Simulation summary

According to r2SCAN, ZrNbAs (I4/mmm) (+1.6% biaxial strain in the (001) plane) has a cell length a of 3.968 Å, a length of lattice vector c of 14.38 Å, a crystallographic density D_x of 7.600 g/cm³, an average nearest-neighbor distance of 2.774 Å, a d_min(Nb–first shell) of 2.791 Å and a maximum first-shell bond length around niobium of 2.806 Å. According to r2SCAN+rVV10, HfPtS4 (P-3m1) has a calculated band gap of 0.94 eV. According to PBEsol, CaCoOS (Cmc21) (+1.5% shear strain between [010] and [100]) has a net magnetization of 0.00 μ_B/atom. At the HSE06 level, HfRh2Cu (Fm-3m) shows a lowest Γ-point phonon frequency excluding acoustic modes (imaginary reported as negative) of 151.2 cm^-1. At the PBEsol level, KHBrI (Pm) shows an aggregate shear-wave velocity V_S of 0.951 km s⁻¹ and a Debye temperature from elastic constants of 95.12 K. According to LDA, Si2CGe (I-42d) (-2.25% biaxial strain in the (001) plane) has an energy relative to the unstrained structure of 11.81 meV atom⁻¹ and a half-trace of the in-plane stress tensor (compression negative) of -5.910 GPa. Experimentally, unstrained VB (Cmcm) has a volume of 9.43 Å³/atom (diffraction). According to PBEsol, CrB-type VB (Cmcm) (+2.4% biaxial strain in the (100) plane) has a volume per atom of 9.2 A^3/atom. At the r2SCAN level, Ta3Ru (Pm-3n) shows a heat of formation of -0.29 eV atom⁻¹.